DFT results

Formula	Space group	System	experimental value	Method	Remark	Result
tetragonal dicobalt germanide (Co2Ge)	P4/nmm	(001)-oriented surface, 5.8 Å thick film	-	rev-vdW-DF2	-	magnetic moment per atom 0.69 Bohr magnetons per atom
orthorhombic strontium orthostannate (Sr2SnO4)	Pbam	-	Sr2SnO4 (Cmce): optical gap = 4.6 eV (roughly, at an unstated temperature, by optical absorption)	GW (G0W0@HSE06)	-	computed largest eigenvalue gap in the neighborhood of the Fermi level 4.756 eV; computed energy gap between occupied and unoccupied states 4.756 eV
triclinic Sn2Si3GeSe12	P1	-	-	PBEsol+D3(BJ)	-	computed electronic band gap 1.20 eV
zinc telluride (ZnTe)	-	Cl_Te defect, doped with 12.5% chlorine	undoped ZnTe (sphalerite, F-43m): band gap = 2.25 eV (at Γ)	HSE06	-	computed largest eigenvalue gap in the neighborhood of the Fermi level 1.251 eV; computed energy gap between occupied and unoccupied states 0.000 eV
LaMnGe	P4/nmm	Ga substituting for Ge, 1 in 8	-	r²SCAN	-	mean density of states in a window of roughly ±0.4 eV centred on E_F 0.590 states/eV per atom; degree of spin polarisation around E_F -34.07 %; M_tot per cell 30.88 Bohr magnetons; highest spin magnetic moment among all atomic sites 4.038 Bohr magnetons
rhombohedral LaYS2(11-20) slab	R-3m	5.9 Å thick film	-	BLYP	doubtful: it includes the strain energy of another functional's geometry	surface energy σ 0.85 J/m2
tetragonal CdHg3Te4	P-4m2	V_Te (q = 0) defect (next to 2 Cd and 2 Hg), 32-atom simulation cell	-	HSE12s	-	computed largest eigenvalue gap in the neighborhood of the Fermi level 0.915 eV; computed energy gap between occupied and unoccupied states 0.915 eV
double perovskite CaHe2ZrF6	-	-	-	PBEsol	doubtful	m_e* 2.78 m₀
hexagonal Ca2Pd(10-10) slab	P-62m	6.8 Å thick film	-	HSE03+SOC	doubtful: the gap is so narrow that the bands may be crossed or inverted	computed lowest direct bandgap 0.137 eV
orthorhombic Ba2Sr2HfTiS8	Amm2	-	-	MS-PBEl	doubtful: it includes the strain energy of another functional's geometry	formation energy referenced to the I4mm phases of BaSrTiS4 and BaSrHfS4 0.221 meV atom⁻¹
NiZrGeAs	P4/nmm	(100) surface, 5.6 Å film	-	GAM	-	work function φ 4.26 eV
hexagonal TiMoCN	P63mc	S_N defect, on 1 of 8 sublattice sites	-	LDA	-	mean density of states in a window of roughly ±0.4 eV centred on E_F 0.708 states/eV per atom; M_tot per cell 0.006 Bohr magnetons; highest spin magnetic moment among all atomic sites 0.001 Bohr magnetons